Simulation summary

Compound  Space group  Case  Method  Volume [Å³ per atom]  experimental value
GaInO<sub>3</sub>  C2/m, monoclinic  at 2 GPa  PET-OMAD-S (machine-learned potential)  11.4  GaInO3 (P63/mmc) at ambient pressure: volume 11.42 Å³/atom (diffraction)
ordered Zr<sub>0.5</sub>Ti<sub>0.5</sub>N  R-3m, rhombohedral  -  PBEsol  10.6  -
ordered GeSe<sub>0.5</sub>Te<sub>0.5</sub>  R-3m, rhombohedral  at 0.5 GPa  PBEsol  23.3  -
MgNiO<sub>2</sub>  P3m1, trigonal  -  MACE-MPA-0 (machine-learned potential)  9.7  -
FeCoNi<sub>2</sub>  Pmm2, orthorhombic  -  PBEsol  10.7  -
Ge2SiN4  Pm  -  r²SCAN  11.7  -
K<sub>4</sub>ZnPAs  R3m, rhombohedral  -  r²SCAN  35.3  -
CaSrNF  R3m, rhombohedral  -0.5% biaxial strain in the (0001) plane  vdW-DF-cx  16.9  -
Cd<sub>3</sub>SiO<sub>5</sub>  P4/nmm, tetragonal  +0.5% biaxial strain in the (001) plane  PBEsol  13.0  -
Mg3InGaO6  R3m  -  MACE-MPA-0 (machine-learned potential)  12.2  -
Sn<sub>4</sub>GeSi<sub>7</sub>  Cm, monoclinic  +1% uniaxial strain along [010]  r²SCAN  25.0  -
HfZrTi2Si4  Pm  -  PBEsol  15.9  -